{"compound": "CuInPI", "space_group": "I2_12_12_1, no. 24", "system": "neutral Cu vacancy (V_Cu), 32-atom cell", "method": "DFT (PBE)", "calculated widest gap near the Fermi level [eV]": 0.332, "calculated gap between filled and empty levels [eV]": 0.000}
{"compound": "LiBaF3", "space_group": "Pm-3m", "system": "neutral F vacancy, 40-atom cell", "experiment": "undoped LiBaF3 (Pm-3m): optical gap = 10.08 eV (single crystal, VUV absorption edge)", "method": "DFT (r2SCAN)", "calculated widest gap near the Fermi level [eV]": 5.677, "calculated gap between filled and empty levels [eV]": 1.020}
{"compound": "K2SbNbO6", "space_group": "Pm, no. 6", "method": "DFT (r2SCAN)", "calculated widest gap near the Fermi level [eV]": 1.149, "calculated gap between filled and empty levels [eV]": 1.149}
{"compound": "HfSnO4", "space_group": "Cmmm, no. 65", "system": "N at the O position (N_O) (next to 2 Hf and 1 Sn), under -0.8% of biaxial strain in the (010) plane ({110} on the underlying tetragonal axes), 6.25% N", "method": "HSE06@PBE", "remark": "doubtful", "calculated widest gap near the Fermi level [eV]": 2.646}
{"compound": "mullite-type Bi2Al4O9", "method": "HSE06@PBE", "calculated widest gap near the Fermi level [eV]": 3.990, "calculated gap between filled and empty levels [eV]": 3.990}
{"compound": "InGa3Te2Se2", "space_group": "P3m1, no. 156", "method": "HSE06@PBE", "calculated widest gap near the Fermi level [eV]": 0.966, "calculated gap between filled and empty levels [eV]": 0.966}
{"compound": "CsTlClI", "space_group": "P4mm", "system": "Se substituting for Cl, 25% Se", "method": "HSE06@PBE", "calculated widest gap near the Fermi level [eV]": 1.976, "calculated gap between filled and empty levels [eV]": 0.741, "net spin moment of the cell [μB]": 1, "largest spin moment on one atom [μB]": 0.201}
{"compound": "15R-silicon carbide", "experiment": "band gap = 2.9 eV (15R, 300 K)", "method": "DFT (PBE)", "calculated widest gap near the Fermi level [eV]": 2.139, "calculated gap between filled and empty levels [eV]": 2.139}
{"compound": "SrMgSe2", "space_group": "R-3m, no. 166", "system": "under -1.5% of biaxial strain in the (0001) plane ({111} on the underlying cubic axes)", "method": "DFT (PBEsol)", "calculated widest gap near the Fermi level [eV]": 2.163, "calculated gap between filled and empty levels [eV]": 2.163}
{"compound": "CdHgSSe", "space_group": "Pmm2", "system": "neutral S vacancy, 32-atom cell", "method": "DFT (r2SCAN)", "calculated widest gap near the Fermi level [eV]": 1.234, "calculated gap between filled and empty levels [eV]": 1.234}
{"compound": "LuScTa2O8", "space_group": "C2, no. 5", "system": "neutral Ta vacancy (V_Ta) (site 1 of 2), 24-atom cell", "method": "HSEsol", "calculated widest gap near the Fermi level [eV]": 2.852, "calculated gap between filled and empty levels [eV]": 0.231, "net spin moment of the cell [μB]": 5, "largest spin moment on one atom [μB]": 1.140}
{"compound": "GaAl3N4", "space_group": "P-43m, no. 215", "experiment": "Al0.75Ga0.25N (alloy, wurtzite, P63mc): band gap = 5.25 eV (film, 300 K, deep-UV photoluminescence)", "method": "PBE+D3", "calculated widest gap near the Fermi level [eV]": 3.417, "calculated gap between filled and empty levels [eV]": 3.417}
{"compound": "Ga2Al3Sb5", "space_group": "Cm, no. 8", "method": "HSE06@PBE", "calculated widest gap near the Fermi level [eV]": 1.148, "calculated gap between filled and empty levels [eV]": 1.148}
{"compound": "Ga2AlN3", "space_group": "Cm", "system": "C substituting for N (site 4 of 6), 8.33% C", "experiment": "Ga2AlN3 (alloy, P63mc): band gap = 4.09 eV (film, photoluminescence peak)", "method": "DFT (PBEsol)", "calculated widest gap near the Fermi level [eV]": 2.059, "calculated gap between filled and empty levels [eV]": 0.000}
{"compound": "SnSiO4", "space_group": "P2_1, no. 4", "method": "hybrid DFT (HSE06)", "calculated widest gap near the Fermi level [eV]": 4.205, "calculated gap between filled and empty levels [eV]": 4.205}
{"compound": "monoclinic sodium hydroxide", "system": "Cl at the O position (Cl_O), 1 in 8", "method": "hybrid DFT (HSE06)", "calculated widest gap near the Fermi level [eV]": 3.666, "calculated gap between filled and empty levels [eV]": 0.000}